Computed values

| formula | symmetry | system | experiment | functional | mean atomic volume [Å³ per atom] |
|---|---|---|---|---|---|
| In1 O4 W1 | P-1 | - | - | DFT (PBEsol) | 12 |
| chalcopyrite CuAlS2 | I-42d | - | volume 18.38 Å³/atom (diffraction) | r2SCAN meta-GGA | 18 |
| Ga1 Hf2 | I4/mcm | - | volume 19.74 Å³/atom (diffraction) | r2SCAN meta-GGA | 20 |
| Nb3Co3C | Fd-3m | - | - | DFT (PBEsol) | 13 |
| Cu4 Na1 Sb2 | R-3m | - | - | r2SCAN meta-GGA | 19 |
| Cl6 Li1 Rb2 Sb1 | Fm-3m | - | - | r2SCAN+rVV10 | 27 |
| GdTaO4 | P2/c | - | volume 12.61 Å³/atom (diffraction) | r2SCAN meta-GGA | 13 |
| CrNi6In | P4/mmm | - | - | r2SCAN meta-GGA | 12 |
| ZnBeTe2 | P-4m2 | - | - | r2SCAN+rVV10 | 25 |
| Sc4TiN5 | I4/mmm | - | - | r2SCAN meta-GGA | 11 |
| La2 Pd4 Zn5 | Fmmm | - | - | r2SCAN meta-GGA | 19 |
| Ir1 Ni1 O4 | Cmmm | - | - | r2SCAN meta-GGA | 10 |
| As1 Si36 Ti18 | Cm | no spin | - | r2SCAN meta-GGA | 14 |
| HgIn4Te3 | P21/m | - | - | r2SCAN+rVV10 | 29 |
| Li1 Mg32 Pt16 Sn15 | Fmm2 | - | - | r2SCAN meta-GGA | 19 |
| InS | Pnnm | - | volume 23.29 Å³/atom (diffraction) | r2SCAN meta-GGA | 25 |